First-principles data

Calculations on B-Ta2O5 in C2/c with PBE yield a density ρ of 8.444 g/cc, a b lattice parameter of 4.928 Å, a c-axis length of 5.595 Å, an angle between the a and c axes of the conventional cell of 103.1 ° and a mean distance between the tantalum site and the 6 closest atoms of 2.018 Å. In the lab, it shows a = 12.785, b = 4.854, c = 5.528 Å (X-ray powder diffraction, on the paper's own axes). In the lab, Ta2O5 (rhombic) shows a density of 8.2 g/cm³.
Calculations on BaLuO2I in Cmcm with PBEsol yield a density ρ of 6.552 g/cc, a mean nearest-neighbour (NN) spacing of 2.515 Å, a lattice constant a of 6.050 Å, a b lattice parameter of 13.69 Å and a c-axis length of 5.769 Å.
Calculations on NaInSTe in Pmm2 with PBE yield a density ρ of 4.816 g/cc, a mean nearest-neighbour (NN) spacing of 2.793 Å, a lattice constant a of 4.211 Å, a b lattice parameter of 5.568 Å, a c-axis length of 13.12 Å and a mean first-shell distance at the In site of 2.927 Å.
With PBEsol, we obtain for NiPd$_2$Mn in Pmm2 a density ρ of 10.23 g/cc, a mean nearest-neighbour (NN) spacing of 2.573 Å, a lattice constant a of 2.724 Å, a b lattice parameter of 3.584 Å, a c-axis length of 5.426 Å and a mean distance between the manganese site and the 12 closest atoms of 2.642 Å.
With PBE+D3(BJ), we obtain for Ti$_4$S$_7$Se in Pm a density ρ of 3.645 g/cc, a mean nearest-neighbour (NN) spacing of 2.414 Å, a lattice constant a of 5.840 Å, a b lattice parameter of 3.371 Å, a c-axis length of 11.45 Å and an angle between the a and c axes of the conventional cell of 90.01 °.
With PBEsol, we obtain for NiMn$_3$N in Pm$\bar{3}$m (-0.75% uniaxial strain along [001]) a density ρ of 7.633 g/cc, a mean nearest-neighbour (NN) spacing of 2.013 Å, a distance from manganese to the closest atom in its first coordination shell of 1.851 Å, a maximum first-shell Mn–neighbour separation r$_{max}$ of 1.868 Å and a mean transverse normal strain of 0.200 %.
Calculations on Heusler SnAg$_2$Li with PBEsol yield a density ρ of 8.077 g/cc, a mean nearest-neighbour (NN) spacing of 2.835 Å, a lattice constant a of 6.548 Å and a mean distance between the silver site and the 8 closest atoms of 2.835 Å. As measured, it has a = 6.592 Å (293 K, diffraction).
Calculations on FeBiO$_3$ in R3m with r²SCAN yield a density ρ of 7.874 g/cc, a mean nearest-neighbour (NN) spacing of 1.969 Å, a lattice constant a of 5.644 Å, a c-axis length of 7.175 Å and a mean distance between the iron site and the 6 closest atoms of 2.048 Å. In the lab, FeBiO3 (phase not stated) shows a density of 8.38 g/cm³ (ceramic, X-ray density, nominal composition, minor impurity phases present, X-ray diffraction).